{"formula": "lead aluminate", "sg": "P6_322", "xc": "PBEsol", "volume per atom [A^3/atom]": 14, "expt.": "PbAl2O4 (P1): volume 14.14 Å³/atom (diffraction)"}
{"formula": "Cd3MgS4", "sg": "R3m", "xc": "r2SCAN+D3(BJ)", "min. optical phonon freq. at Γ (imag. as negative) [cm^-1]": 33.50, "average ε∞": 4.982, "directionally averaged long-wavelength refractive index": 2.232}
{"formula": "BCTi2", "sg": "P-3m1", "xc": "PBEsol", "formation energy [eV per atom]": -0.7}
{"formula": "Ge3SiSn4", "sg": "Cm", "case": "ε_[001] = +1%, uniaxial", "xc": "GFN1-xTB (tight binding)", "E_strained − E_unstrained [meV/atom]": -14.56, "uniaxial stress (+ tensile, − compressive) [GPa]": 0.399}
{"formula": "Cu4S4Zr", "sg": "I-42m", "case": "+1.6% equibiaxial strain in (110)", "xc": "HISS", "calculated smallest direct gap [eV]": 3.322}
{"formula": "CuAl2-type iron digermanide", "xc": "AM05", "net magnetization [μB per atom]": 0.4}
{"formula": "Ba2SSe3Sr2", "sg": "Pmmm", "xc": "rMS-RPBEl", "remark": "doubtful", "CBM effective mass [m_0]": 0.43}
{"formula": "inverse spinel ferrosoferric oxide", "case": "under an applied pressure of 15 GPa", "xc": "HSE06", "remark": "doubtful: the run may have ended in a false, metastable or unconverged electronic or spin state", "net magnetization [μB per atom]": 2.0, "expt.": "Fe3O4 (inverse spinel, Fd-3m) at ambient pressure: saturation moment per atom 0.586 μB (low temperature)"}